Compound & Symmetry & System & experiment & Method & Remark & Result \\
\hline
(101) tetragonal Co4PdAl5 surface & #123 & film 11.0 angstroms in thickness & - & PBEsol & doubtful: the differences between the cells may be largely numerical noise or rounding & work function 4.15 eV \\
rhombohedral MgCdZn2Te4 & #160 & - & - & HSE06 & - & lattice constant a 4.468 Å; lattice constant c 44.06 Å; density 5.087 g/cm³; mean distance to the nearest neighbour 2.703 Å; shortest distance between two atoms 2.657 Å \\
(11-20) rhombohedral La4N2O surface & #166 & film 5.4 angstroms in thickness & - & PBEsol & - & density of states within about 0.2 eV of the Fermi level 0.798 states/eV per atom \\
Au6Cu3Ga2 & P-1 & neutral Au vacancy (next to 6 Au, 4 Cu and 2 Ga), 33-atom cell & - & LDA & - & density of states within about 0.4 eV of the Fermi level 0.292 states/eV per atom \\
(11-20) rhombohedral Ba2Pt2Al surface & #166 & film 6.5 angstroms in thickness & - & r²SCAN & doubtful & density of states within about 0.2 eV of the Fermi level 0.614 states/eV per atom \\
orthorhombic KCuS & #62 & I on the S site (IS), 1 of 8 replaced & - & r2SCAN+D3(BJ)-ATM & - & substitution energy 1.91 eV \\
orthorhombic BaPbTa2O6 & #65 & N on the O site (NO) (6-fold site), 1 of 18 replaced & - & SevenNet-l3i5 (machine-learned potential) & - & substitution energy 2.35 eV \\
rhombohedral ordered Na0.8Li0.2I & #166 & neutral I vacancy defect (VI) (site 3 of 3), vs. pure elements, 30 atoms/cell & - & MACE-MPA-0 (machine-learned potential) & - & formation energy 2.51 eV \\
monoclinic Ag2V2TiS6 & #12 & - & - & BLYP & - & density of states within about 0.4 eV of the Fermi level 0.550 states/eV per atom \\
orthorhombic InAlS2Se & #36 & - & - & HSE06+D3 & - & volume 23.6 Å³ per atom \\
hexagonal Ca5Ir3O12 & #189 & Pb on the Ir site (PbIr), 1 of 6 replaced & - & LDA & doubtful: it includes the strain energy of another functional's geometry & substitution energy 0.67 eV \\
monoclinic ordered Mo0.5W0.5Ni4 & #10 & - & - & PET-OMat-S (machine-learned potential) & - & bulk modulus 204 GPa \\
CdZn2O3 & P21 & neutral Zn vacancy (site 1 of 2), 24-atom cell & - & CAM-B3LYP & doubtful: the run may have ended in a false, metastable or unconverged electronic or spin state & calculated widest gap near the Fermi level 1.013 eV; calculated gap between filled and empty levels 0.000 eV; largest spin moment on one atom 0.530 μB \\
(100) monoclinic Sc4TiO4Se4 surface & #12 & film 13.1 angstroms in thickness & - & HSE06 & doubtful & electron affinity 3.84 eV \\
metallic silver & - & Al on a lattice site (AlAg), 1 of 27 replaced & - & rVV10 & doubtful: it includes the strain energy of another functional's geometry & substitution energy -0.12 eV \\
trigonal CaYNi2As2 & #164 & Sb on the As site (SbAs), 12.5% Sb-doped & - & r²SCAN & - & lattice constant a 4.043 Å; lattice constant c 8.099 Å; mean distance from the doped site to its 3 nearest neighbours 2.451 Å; change in volume per atom 2.135 % \\
tetragonal V6CrMo3Al2 & #107 & - & - & r2SCAN-L & doubtful: it includes the strain energy of another functional's geometry & energy of mixing from V3Cr2Al and V3Mo2Al in the P4/mmm structure 15.84 meV/atom \\
orthorhombic Ti3NbMn4 & #47 & - & - & PBEsol & - & density of states within about 0.4 eV of the Fermi level 1.019 states/eV per atom \\
tetragonal Zr2Co2Al & #127 & neutral antisite Co on the Al sublattice (CoAl), vs. pure elements, 30 atoms/cell & - & HSE06 & doubtful: it includes the strain energy of another functional's geometry & formation energy -5.49 eV \\
BaCa2Br6 & P-31m & - & - & PBEsol & - & formation energy -2.23 eV per atom \\
(101) tetragonal La2Sb surface & #129 & film 12.3 angstroms in thickness & - & r2SCAN+SOC & doubtful: it includes the strain energy of another functional's geometry & surface energy 0.97 J/m² \\
wolframite-type scandium orthoniobate & #13 & Ta on the Nb site (TaNb), 1 of 4 replaced & - & r2SCAN+rVV10 & doubtful: it includes the strain energy of another functional's geometry & substitution energy -0.71 eV \\
orthorhombic ordered In0.2Al0.8N & #44 & neutral antisite In on the Al sublattice (InAl) (site 1 of 2), calculated in a cell of 50 atoms & In0.2Al0.8N (alloy, P63mc): band gap = 4.24 eV (film, along c, 300 K, spectroscopic ellipsometry) & HSE06 & - & calculated widest gap near the Fermi level 3.329 eV; calculated gap between filled and empty levels 3.329 eV \\
tetragonal Sr3Rh4Bi4 & #121 & Cu on the Rh site (CuRh), 1 of 12 replaced & - & LDA & doubtful: it includes the strain energy of another functional's geometry & substitution energy 0.38 eV \\
fluorite-type platinum dialuminide & #225 & Mn on the Pt site (MnPt), 1 of 8 replaced & - & HSE12s & - & density of states within about 0.4 eV of the Fermi level 0.364 states/eV per atom; spin polarisation near the Fermi level -8.43 %; net spin moment of the cell 4.624 μB; largest spin moment on one atom 4.564 μB \\
TaRh4Al5 & P4/mmm & (110) surface, 4.2 Å film & - & SG4 & doubtful: it includes the strain energy of another functional's geometry & surface energy 2.23 J/m² \\
tetragonal Pt3Cu4 & #139 & - & - & PET-OMat-S (machine-learned potential) & - & formation energy -0.11 eV per atom \\
Ti2AgAl3 & P3m1 & (11-20) surface, 7.3 Å film & - & PBEsol & - & surface energy 1.50 J/m² \\
triclinic LiAg3Hg2Si2Se8 & #1 & - & - & PET-MAD-S 1.6 (machine-learned potential) & - & transverse speed of sound in a polycrystal 1.466 km/s; elastic Debye temperature 167.3 K \\
GaAl2As3 & P63mc & - & - & HSE06 & - & lattice constant a 4.009 Å; lattice constant c 19.78 Å; density 4.203 g/cm³; mean distance to the nearest neighbour 2.458 Å; shortest distance between two atoms 2.456 Å \\
monoclinic Co3Cu4Ni & #6 & - & - & HSE06 & - & calculated band gap 0.00 eV \\
rhombohedral Y3C2 & #166 & - & - & vdW-DF3-opt2 & - & calculated band gap 0.00 eV \\